First-principles data

AlGaAsSb (P3m1), (0001) in-plane biaxial strain of +0.8%
functional: HSE06@PBE
calculated smallest direct gap: 0.675 eV

Hg$_{3}$Cd$_{2}$ZnS$_{3}$Te$_{3}$ (Cm), (001) in-plane biaxial strain of -1%
functional: Stillinger-Weber (force field)
volume: 28 Å³/atom

HfSi$_{4}$C$_{3}$Ge$_{2}$ (I$\bar{4}$m2), -2% strain applied along the [001] axis
functional: TPSS
density of states within about 0.2 eV of the Fermi level: 0.278 states/eV per atom

In$_{2}$Pt (Fm$\bar{3}$m)
functional: GGA-PBEsol
lattice constant a: 6.373 Å
density: 10.90 g/cm³
mean distance to the nearest neighbour: 2.760 Å
shortest distance from In to its first shell of neighbours: 2.760 Å
longest distance from In to its first shell of neighbours: 2.760 Å
measured: a = 6.364 Å (diffraction), density = 10.94 g/cm³ (damiaoite)

Ga$_{2}$Y (P6/mmm)
functional: GGA-PBEsol
density of states within about 0.2 eV of the Fermi level: 0.413 states/eV per atom
mean Fermi velocity: 6.379 10⁵ m/s
shear modulus (Hill average): 59.11 GPa
Young's modulus (Hill average): 142.8 GPa
elastic constant C11: 191.2 GPa
elastic constant C12: 55.77 GPa

Mo$_{2}$WN$_{3}$ (C2/m)
functional: PET-MAD-S 1.6 (machine-learned potential)
lowest optical phonon at the zone centre (negative if imaginary): 96.86 cm⁻¹

ordered Mg$_{0.75}$Zn$_{0.25}$O (Cm)
functional: GGA-PBE
lattice constant a: 11.82 Å
lattice constant b: 3.307 Å
lattice constant c: 5.707 Å
density: 3.439 g/cm³
mean distance to the nearest neighbour: 1.988 Å
β of the conventional cell: 118.9 °

ZnCuO$_{2}$ (P$\bar{4}$m2)
functional: GGA-PBE
elastic constant C12: 73.67 GPa
elastic constant C13: 121.8 GPa
elastic constant C33: 162.6 GPa
elastic constant C44: 47.13 GPa
largest spin moment on one atom: 0.522 μB
Poisson's ratio (Hill average): 0.395